Formula	Space group	System	Method	Remark	Result	expt.
Ta2VC2	R-3m	-	r²SCAN	-	G-modulus 172 GPa; Young modulus 427 GPa	-
CuCrZrSe4	P4122	-	r²SCAN	-	net magnetization 0.00 μ_B/atom	-
RbK2Cu3As2	No. 166	-	r²SCAN	-	G-modulus 14 GPa; Young modulus 36 GPa	-
Fe4Ti2O9	No. 1	-	r2SCAN+U	the magnetic order is undecided	largest local moment 3.92 μ_B; magnetisation μ_0M 0.59 T; min(E_non-FM) − E_FM -97 meV per magnetic atom	-
Sr7Hf(BO3)6	No. 148	-	r²SCAN	-	bulk modulus 43 GPa	-
ZrTi2Ge	No. 86	-	r²SCAN	-	G-modulus 61 GPa; Young modulus 157 GPa	-
PbCeV2O8	I-4m2	-	HSE06	-	bulk modulus calculated with the HSE06 hybrid functional 114 GPa; elastic shear modulus μ at the HSE06 level 36 GPa; HSE06 Young's modulus 97 GPa	-
RuSi2	No. 64	-	r²SCAN	-	heat of formation -0.57 eV per atom	RuSi2 (phase not stated): formation enthalpy = -16 kcal/mol (298 K)
BiGeTe3	No. 162	-	r2SCAN+rVV10	-	heat of formation -0.19 eV per atom	-
Ag2GaBS4	I-4	-	r²SCAN	-	net magnetization 0.00 μ_B/atom	-
Fe2Al9	No. 14	(10-2)-oriented surface	r²SCAN	-	surface energy 1.44 J/m^2	-
CaCu5-type lanthanum pentanickel	No. 191	(11-20)-oriented surface	r²SCAN	-	work function 3.74 eV	LaNi5 (phase not stated): work function = 3.47 eV (1200 to 1450 K, thermionic, at maximum emission current, thermionic emission)
wurtzite lithium bromide	No. 186	-	the relaxation of a second structure type (r2SCAN)	-	calculated KS band gap in the NaCl structure 5.87 eV	-
aluminum arsenate (AlAsO4)	No. 109	-	r²SCAN	-	D_calc 5.12 g/cm³; E_compound − E_competing phases 22 meV per atom; cohesive energy 5.12 eV per atom	AlAsO4 (alarsite, P3121): density = 3.32 g/cm³
CaPbSe2	No. 123	-	r2SCAN+rVV10	-	heat of formation -1.49 eV per atom	-
V13Rh3	No. 38	-	r2SCAN+DMFT at 600 K with a fixed double counting, paramagnetic	-	band gap of the paramagnetic state from DMFT 0.0 eV; m*/m_band (DMFT) 1.22; Sommerfeld coefficient γ per formula unit from DMFT 31.3 mJ/(mol K²); instantaneous local moment (DFT+DMFT) 1.862 μ_B; local magnetic moment at long times in dynamical mean-field theory 0.18 μ_B	-
half-Heusler ZrCoSb	No. 216	-	r²SCAN	-	G-modulus 86 GPa; Young modulus 216 GPa	Young's modulus = 201 GPa
thortveitite-type calcium pyroarsenate	-	-	HSE06	-	calculated VBM–CBM gap 5.71 eV	-
Mg(BF4)F	C2/c	-	r2SCAN+rVV10	-	bulk modulus 40 GPa	-
Y12Cu5Bi	Immm	-	HSE06	-	calculated VBM–CBM gap 0.00 eV	-
Bi2SnSe4	No. 166	(0001)-oriented surface	r²SCAN	-	surface energy 0.04 J/m^2	-
Ti3MoB4	No. 6	-	r²SCAN	-	net magnetization 0.00 μ_B/atom	-
ErNiRu	No. 74	-	r²SCAN	-	bulk modulus 160 GPa	-
Ba2MgTeO6	No. 225	ion: O, by: vacancy, directions: 1	a learned potential (on structures that it relaxed and DFT didn't)	-	diffusion barrier of oxygen vacancies along the easiest route, computed with a machine-learning force field (MLFF) 2.01 eV	-
Hg2CdS3	Cc	(010) surface	r2SCAN+rVV10	perhaps lowered by a distortion	surface energy 0.45 J/m^2	-
TaMnIr2	No. 123	(111)-oriented surface	r²SCAN	-	work function 4.78 eV	-
MnAl5	No. 189	-	PBEsol+DMFT at 600 K with a fixed double counting	-	share of the density of states projected onto magnetic ions at the poorer gap edge in dynamical mean-field theory (0 if there is no gap or a wide band sets it) 0.00 %	-
MnOs	No. 221	(210)-oriented surface	r²SCAN	-	surface energy 2.99 J/m^2	-
barium copper sulfur fluoride (BaCuSF)	No. 129	-	HSE06	-	calculated VBM–CBM gap 2.76 eV	band gap = 3.2 eV (optical measurement)
NaPd5Si2	No. 71	-	r²SCAN	-	V/N 16.5 Å3/atom	-
NiAs-type IrSn	P63/mmc	-	r²SCAN	-	calculated VBM–CBM gap 0.00 eV	-
PrTiN2	R-3m	(10-14) surface	r²SCAN	-	surface energy 0.74 J/m^2	-